Computed values

| Formula | Symmetry | Case | Functional | Remark | Result | observed |
|---|---|---|---|---|---|---|
| Rb₂BaThSe₄ | P2/m | - | HISS | - | computed energy gap 2.99 eV | - |
| Sr₂Al₃Ge | R3̄m | - | DFT-PBEsol | without LO-TO splitting | highest Γ-point phonon frequency 306 cm-1 | - |
| Ba₃SrNb₂O₉ | P3̄m1 | +3% uniaxial deformation along [112̄0], cell otherwise fixed | DFT-PBEsol | without LO-TO splitting | highest Γ-point phonon frequency 803 cm-1 | - |
| SrAlInSnO₆ | R3 | - | DFT-PBEsol | - | single-crystal elastic constant C44 58.27 GPa; maximum zone-centre vibrational frequency of the computational cell 661.7 cm-1; excess enthalpy over a mechanical mixture of R3 SrIn₂SnO₆ and R3 SrAl₂SnO₆ -0.485 meV per atom; Poisson's ratio (Voigt–Reuss–Hill average) 0.305; polycrystalline P-wave velocity 6.276 km s⁻¹; aggregate shear-wave velocity VS 3.326 km s⁻¹ | - |
| Ga2Al3N5 | R3m | - | MACE-MPA-0 (machine-learned potential) | without LO-TO splitting | highest Γ-point phonon frequency 817 cm-1 | - |
| AgLaCu | P4/nmm | - | DFT-PBEsol | - | cell volume per atom 21.5 Å³ per atom | - |
| SrCa₂Ga₄ | Immm | +1.2% (001) biaxial strain | DFT-r2SCAN | - | lowest Γ-point phonon frequency excluding acoustic modes (imaginary reported as negative) 69.11 cm-1 | - |
| Cs2HfCl4Br2 | C2/m | - | vdW-DF3-opt1 | doubtful | CBM effective mass 1.86 m₀ | - |
| Cu₂Ag | P3̄m1 | - | PBEsol+D3 | doubtful | DOS near EF (about ±0.2 eV) 0.327 states/eV per atom | - |
| In₄Se₃S | R3m | - | rVV10 | - | GH 14.47 GPa; Young's modulus E in the Hill approximation 37.22 GPa; single-crystal elastic constant C11 63.07 GPa; single-crystal elastic constant C12 21.15 GPa; single-crystal elastic constant C13 15.71 GPa; single-crystal elastic constant C33 38.41 GPa | - |
| TaTe2 | R3m | - | DFT-HSE06 | - | computed energy gap 0.00 eV | TaTe2 (C2/m): band gap 0 eV (metallic, no gap) |
| magnesium sulfate | Cmcm | under 5 GPa pressure | DFT-PBEsol | - | GH 59.95 GPa; Young's modulus E in the Hill approximation 148.7 GPa; Poisson's ratio (Voigt–Reuss–Hill average) 0.240; polycrystalline P-wave velocity 7.414 km s⁻¹; aggregate shear-wave velocity VS 4.336 km s⁻¹ | - |
| BeZn₄S₅ | I4̄m2 | - | PBEsol0+SOC | - | computed energy gap 4.28 eV | - |
| RhCu | I4₁/amd | - | PBEsol+SOC | - | computed energy gap 0.00 eV | - |
| AgTlSe | Pnma | -1.6% (010) biaxial strain | DFT-HSE06 | - | computed energy gap 1.05 eV | - |
| Cd₃Zn₂Te₅ | I4̄m2 | - | DFT-r2SCAN | - | cell volume per atom 32.5 Å³ per atom | - |
| Zn₂AuCu | P4/mmm | using the Pt₂AuCu cell parameters | DFT-r2SCAN | - | basal-plane ρλ 7.927 10⁻¹⁶ Ω m²; ρ0λ along c 9.361 10⁻¹⁶ Ω m² | - |
| FeSi | Pm-3m | -2% biaxial strain in the (110) plane | DFT-PBEsol | - | cell volume per atom 10.0 Å³ per atom | - |
| Al₄NPAs₂ | P4̄2m | +2% (001) biaxial strain | MS2 | - | ΔE vs. the undeformed cell 6.889 meV per atom; ⟨σ∥⟩ (tension positive) 2.855 GPa | - |
| A15 trichromium silicide | - | -2% (111) biaxial strain | PET-OMAD-S (machine-learned potential) | - | lowest Γ-point phonon frequency excluding acoustic modes (imaginary reported as negative) 221.9 cm-1 | - |
| ZrNbAl | P6₃/mmc | - | DFT-PBEsol | - | formation enthalpy -0.31 eV per atom | - |
| BAl4N2As3 | I-4m2 | - | DFT-HSE06 | - | cell volume per atom 15.2 Å³ per atom | - |
| Ir₂ZnAl | P4/mmm | - | BLYP | - | lowest Γ-point phonon frequency excluding acoustic modes (imaginary reported as negative) 86.80 cm-1 | - |
| NbAl₂Mn₃ | P4/mmm | using the HfAl₂Mn₃ cell parameters | DFT-r2SCAN | without LO-TO splitting | highest Γ-point phonon frequency 273 cm-1 | - |
| BiTeF | P6₃mc | - | DFT-r2SCAN | - | D_calc 7.052 g/cm3; mean distance to the closest neighbouring atom 2.699 angstrom; lattice constant a 4.173 angstrom; lattice parameter c 11.10 angstrom; average nearest-neighbor distance at the 10-coordinate Te site 3.483 angstrom | - |
| ZrPd5 | Cmmm | - | DFT-r2SCAN | - | DOS near EF (about ±0.2 eV) 0.357 states/eV per atom | - |
| CuCdI₃ | C2/m | - | r2SCAN+D3(BJ) | doubtful | hole effective mass (harmonic mean over directions) 1.290 m₀ | - |
| ZrSn₃S₆Te₂ | P3m1 | - | DFT (LDA) | - | DOS near EF (about ±0.4 eV) 0.238 states/eV per atom | - |
| Sc₂TiC₂ | C2/c | - | DFT-PBEsol | - | Debye temperature from elastic constants 691.8 K | - |
| SrAl2TiO6 | R-3 | - | DFT-PBEsol | - | CBM effective mass 2.33 m₀ | - |
| Pb₃SnO₆ | R3̄ | uniaxial strain ∥ [112̄0]: +2% | DFT-PBEsol | - | ΔE vs. the undeformed cell 2.373 meV per atom; σ (uniaxial, tension positive) 2.668 GPa | - |
| Mg₃Pd₆Ag₂Au | C2/m | - | SevenNet-l3i5 (machine-learned potential) | - | cell volume per atom 16.3 Å³ per atom | - |